Simulation summary

Q: What does HISS+SOC give for rhombohedral RaSrBiAsO6 [R3]?
A: The calculated minimum direct band gap is 4.092 eV.

Q: What does WC give for tetragonal KAuC2 [P4_2/mmc] (-1.2% biaxial strain parallel to (001))?
A: The calculated minimum direct band gap is 1.906 eV.

Task: estimate the HSE06 result for cubic boron nitride [F-43m] (-1.5% [111] uniaxial strain, lateral dimensions fixed).
Answer: calculated minimum direct band gap 10.41 eV
Measurements on BN (hexagonal (layered), P63/mmc) find a smallest direct gap of 6.42 eV (film, 300 K, photocurrent excitation spectroscopy).

Q: What does DD-PBE0 give for triclinic Na2TlBiI4Br2 [P1]?
A: The calculated minimum direct band gap is 3.700 eV.

Task: estimate the HSE06 result for Ba2LaSbO6 [C2/m].
Answer: calculated minimum direct band gap 5.827 eV

Q: What does r²SCAN+D3(BJ)-ATM give for orthorhombic Ca2Mg2AsS2Cl [Imm2]?
A: The calculated minimum direct band gap is 2.294 eV.

Task: estimate the HSE06+D3(BJ) result for rhombohedral TaSe2H [R3m] (lattice fixed to that of TaS2H).
Answer: calculated minimum direct band gap 2.522 eV

Q: What does r2SCAN give for stannite Cu2HgSiTe4 (-0.8% [100] uniaxial strain)?
A: The calculated minimum direct band gap is 0.323 eV.

Task: estimate the HSE06 result for rhombohedral ordered Ga0.5Al0.5N [R-3m] ([0001], [1-100] shear strain component = +3%).
Answer: calculated minimum direct band gap 4.003 eV

Q: What does LDA give for tetragonal Pb4ZnS5 [I4] (lattice fixed to that of Pb4CdS5)?
A: The calculated minimum direct band gap is 1.091 eV.

Task: estimate the r2SCAN result for BeTe [F-43m] (+1.2% biaxial strain in the (110) plane).
Answer: calculated minimum direct band gap 3.878 eV
Measurements on unstrained BeTe (F-43m) find a smallest direct gap of 4.1 eV (298 K).

Task: estimate the HSE06 result for tetragonal BeCdSn2P4 [I-4].
Answer: calculated minimum direct band gap 1.618 eV

Q: What does r2SCAN give for rhombohedral Ba3In4O9 [R-3]?
A: The calculated minimum direct band gap is 2.275 eV.

Task: estimate the HISS+SOC result for monoclinic InGa3Al2P6 [Cm].
Answer: calculated minimum direct band gap 2.604 eV and orientationally averaged effective hole mass (harmonic average) 0.298 m_e

Q: What does HSE06 give for monoclinic Pb4AsI5 [C2/m]?
A: The calculated minimum direct band gap is 1.274 eV.

Task: estimate the TASK result for monoclinic Fr2CsK3Br6 [C2/m].
Answer: calculated minimum direct band gap 7.340 eV